First-principles data

DFT (PBE) run on monoclinic LiYO2 finished: minimum distance from Li to its nearest neighbors = 1.902 angstrom, longest center-to-vertex distance in the Li coordination polyhedron = 1.999 angstrom
DFT (PBEsol) run on Hg2AsCl (space group R3m) finished: a = 4.445 angstrom, c = 20.93 angstrom, calculated density = 7.117 g/cm3, mean NN distance = 2.619 angstrom
PET-MAD-S 1.6 (machine-learned potential) run on orthorhombic platinum monosilicide, at 3 gigapascals finished: atomic volume = 15 A^3/atom [expt.: PtSi (Pnma) at ambient pressure: volume 14.95 Å³/atom (diffraction)]
DFT-LDA run on Zn4GeSi3N8 (space group P-4) finished: a = 4.418 angstrom, c = 8.408 angstrom, calculated density = 5.368 g/cm3, mean NN distance = 1.817 angstrom
DFT (PBE) run on SnGe2C2 (space group R3m) finished: calculated density = 6.041 g/cm3, mean NN distance = 2.140 angstrom, a = 3.099 angstrom, c = 57.10 angstrom, average C-site bond length (4 nearest neighbors) = 1.902 angstrom
DFT (PBEsol) run on WMoRu6 intermetallic (space group P-6m2), (0001)-plane biaxial strain: +1% finished: electronic DOS in a window of about ±0.2 eV centered on the Fermi energy = 1.005 states/eV per atom, strain energy = 5.622 meV/atom, mean in-plane stress σ∥ (positive = tensile) = 6.207 GPa
PET-OMat-S (machine-learned potential) run on Al5In3P2N2Sb4 (space group Cm) finished: lowest optical-branch frequency at the BZ center (negative for an imaginary mode) = 33.88 cm⁻¹
MACE-MPA-0 (machine-learned potential) run on FeCo2Pt2 (space group I4/mmm) finished: elastic modulus C44 = 104.5 GPa, isotropic Poisson ratio (VRH) = 0.359, vL (polycrystal) = 4.579 km/s, polycrystalline shear wave velocity = 2.145 km/s, Debye temperature from elastic constants = 304.0 K
DFT (PBEsol) run on Na2LiSbO4 (space group P-6m2), (0001)-plane biaxial strain: +0.5% finished: atomic volume = 13 A^3/atom
hybrid DFT (HSE06) run on scandium copper indium oxide (ScCu2InO4) (space group P-3m1), (0001)-plane biaxial strain: +3% finished: theoretical Eg = 2.0 eV
DFT-LDA run on gallium aluminum sulfide (GaAlS3) (space group R32) finished: atomic volume = 17 A^3/atom
PBE+D3 run on cesium lead trichloride (space group Amm2) finished: atomic volume = 37 A^3/atom [expt.: CsPbCl3 (Pm-3m): volume 35.22 Å³/atom (diffraction)]
PBE+U run on manganese cobalt iron oxide (MnCo3Fe8O16) (space group P-4m2) finished: a = 6.041 angstrom, c = 8.549 angstrom
DFT (PBEsol) run on Fe2PO5 (space group Imma) finished: theoretical Eg = 0.0 eV
SevenNet-0 (machine-learned potential) run on zirconium iron germanide (ZrFe6Ge6) (space group P6/mmm) finished: atomic volume = 14 A^3/atom [expt.: volume 13.59 Å³/atom (diffraction)]
DFT (PBEsol) run on lithium vanadium bismuth oxide (Li2VBiO6) (space group R3), keeping the Li2NbBiO6 lattice finished: mean NN distance = 1.947 angstrom, average V-site bond length (6 nearest neighbors) = 1.922 angstrom
DFT-LDA run on GaAlAs2 (space group Cm), +2% biaxial strain in the (001) plane, other dimensions held finished: harmonic mean of the directional hole effective masses = 0.126 m0
SCAN run on MgCAg3 (space group Pm-3m) finished: electronic DOS in a window of about ±0.2 eV centered on the Fermi energy = 0.169 states/eV per atom
RPBE run on W3Mo (space group P2/m) finished: electronic DOS in a window of about ±0.2 eV centered on the Fermi energy = 0.494 states/eV per atom, mean Fermi velocity ⟨vF⟩ = 7.202 10⁵ m/s
PET-MAD-S 1.6 (machine-learned potential) run on MgPbSSe (space group R3m) (remark: without LO-TO splitting) finished: highest optical phonon frequency at Γ = 230 cm⁻¹
PBE+D3(BJ) run on vanadium tin sulfide (VSnS4) (space group P2/m) (remark: not the ground state) finished: calculated density = 4.236 g/cm3, mean NN distance = 2.412 angstrom, a = 5.409 angstrom, lattice parameter b = 3.439 angstrom, c = 6.279 angstrom, angle between the a and c axes of the conventional cell = 90.60 deg
mBJ run on Zr2GeSiO8 (space group Cmm2), keeping the Zr2TiSiO8 lattice finished: harmonic mean of the directional hole effective masses = 2.598 m0
MACE-MPA-0 (machine-learned potential) run on GdAu2 intermetallic (space group P6/mmm), at 3 gigapascals finished: atomic volume = 22 A^3/atom
DFT-LDA run on barium iron tin oxide (BaFe2SnO6) (space group R3) finished: maximum local spin moment = 3.547 μ_B
r2SCAN+rVV10 run on Mo2RhCoAl4 intermetallic (space group R-3m), at 12 gigapascals (remark: doubtful) finished: spin polarization around the Fermi energy = -72.04 %
DFT (PBE) run on boron nitride, free-standing 2D crystal finished: average in-plane Young's modulus of the sheet = 275.3 N/m
MS2 run on strontium titanium lead oxide (Sr2TiPbO6) (space group Amm2) finished: harmonic mean of the directional hole effective masses = 1.243 m0
MACE-MPA-0 (machine-learned potential) run on tantalum zirconium nitride (TaZrN2) (space group P-6) finished: atomic volume = 12 A^3/atom
DFT (PBEsol) run on rocksalt aluminium nitride finished: theoretical Eg = 4.5 eV [expt.: AlN (phase not stated): band gap 6.2 eV (extrapolated to 0 K, Varshni fit)]
DFT-LDA run on AgZn intermetallic (space group P4/mmm) finished: compression modulus = 132 GPa
DFT (PBEsol) run on NbMo2 (space group Fmmm) finished: lowest optical-branch frequency at the BZ center (negative for an imaginary mode) = 149.8 cm⁻¹
LAK run on indium scandium manganese oxide (InScMn2O6) (space group P-3m1) finished: electronic DOS in a window of about ±0.2 eV centered on the Fermi energy = 0.079 states/eV per atom, spin polarization around the Fermi energy = 100 %, maximum local spin moment = 3.738 μ_B